When TeO2 in P-421m is calculated with r²SCAN+rVV10, the cell volume per atom is 17 Å³/atom. Experiment gives TeO2 (P41212) a volume of 14.66 Å³/atom (diffraction). When YPtAs in No. 194 is calculated with r²SCAN+rVV10, the enthalpy of formation is -1.4 eV atom⁻¹. We ran r²SCAN with independent particles and HSE06's gap, at long wavelengths on Zn2GeMo2O8 in P63cm and found that its long-wavelength birefringence in the independent-particle approximation is 0.384 and its long-wavelength refractive index (IPA) is 2.38. We ran r²SCAN+rVV10 on nickel diarsenide in No. 15 and found that its density is 6.65 g cm⁻³, its energy above the lowest-energy combination of other phases is 112 meV/atom and its cohesive energy is 3.87 eV atom⁻¹. Measurements on NiAs2 (rammelsbergite, Pnnm) find a density of 7.1 g/cm³ (specific gravity). When LiGeClF₂ in No. 11 is calculated with perturbation theory for the dielectric response (r²SCAN), the electronic dielectric constant used for the polaron calculation is 2.89. We ran DFT (r2SCAN) on Tc₃N in No. 187 and found that its density is 10.72 g cm⁻³, its energy above the lowest-energy combination of other phases is -45 meV/atom, its cohesive energy is 6.09 eV atom⁻¹ and its DOS at the Fermi level is 0.50 per eV per atom. When La₃GaN in No. 63 is calculated with DFT (r2SCAN), the magnetization M is 0.2 μB per atom. We ran DFT (r2SCAN) on Na₂La₂Sb₂O in No. 139 and found that its enthalpy of formation is -1.5 eV atom⁻¹. When Au₃InSb₂ in No. 63 is calculated with a learned potential, the energy of the lowest competing structure from a structure search relative to this crystal (both relaxed with an MLIP only) is -8 meV/atom. We ran DFT (r2SCAN) on LiBaCl₃ in No. 74 and found that its cell volume per atom is 24 Å³/atom. We ran DFT (PBE) on ZrCu₂Be in No. 225 and found that its magnetization M is 0.0 μB per atom. When β-niobium(V) oxynitride is calculated with DFT (r2SCAN), the computed band gap E_g is 2.0 eV. As measured, NbON (P21/c) has a band gap of 2.1 eV (film).